Ba3BPS7 (Pnma): calculated and measured properties

### Volume
| source | value | notes |
|---|---|---|
| experiment | 25.57 Å³/atom | 298 K, diffraction |
| r2SCAN+rVV10 | 25.55 Å³/atom | calculated |